Computed values

Formula; Symmetry; Case; Functional; Remark; Result; expt.
ZrWGe2Si2; Amm2; -; PET-OMat-S (machine-learned potential); -; lowest zone-center optical phonon frequency (negative if imaginary) 119.1 cm^-1; -
ordered Ge0.25Si0.75O2; No. 81; +2.4% isotropic strain within the (001) plane; PBE; doubtful; harmonic mean of the directional hole effective masses 4.104 m_e; -
CsCoNb2O7; No. 26; -; PBE+U; -; atomic volume 14.3 Å3/atom; -
In6P2As3Sb; No. 8; -; r2SCAN+D3(BJ); doubtful: it includes the strain energy of another functional's geometry; heat of formation -0.33 eV per atom; -
Ta2O5; Pmmn; -0.75% uniaxial strain along [010]; r2SCAN; -; "harmonic mean of the directional hole effective masses 2.193 m_e; strain energy per atom 0.611 meV/atom; axial stress under uniaxial loading (tensile positive) -1.912 GPa"; -
Sc3GaSi; No. 221; -; PET-OMAD-S (machine-learned potential); -; "shear modulus (VRH average) 39.21 GPa; Hill-averaged Young's modulus 96.58 GPa; C11 175.0 GPa; C12 2.47 GPa; C44 21.65 GPa; ν_VRH 0.232"; -
In2GeSiO7; No. 8; -1% isotropic strain within the (001) plane; PBE+D3; -; electron effective mass 0.30 m_e; -
ordered CuCl0.5Br0.5; No. 156; -; optB88-vdW; -; atomic volume 21.7 Å3/atom; -
IrV2NbO8; C2/m; -; PBE; -; net magnetization 0.16 μB per atom; -
Ti3SnSe8; -; freestanding sheet; HSEsol; doubtful: the run may have ended in a false, metastable or unconverged electronic or spin state; E_vac − E_VBM 5.71 eV; -
LaYAl2O6; No. 44; -; LDA; -; atomic volume 10.2 Å3/atom; -
rocksalt lithium chloride; No. 225; -; PET-MAD-S 1.6 (machine-learned potential); without LO-TO splitting; highest Γ-point phonon frequency 189 cm^-1; LiCl (Fm-3m): highest zone-centre phonon 201 cm⁻¹ (film, far-infrared transmission)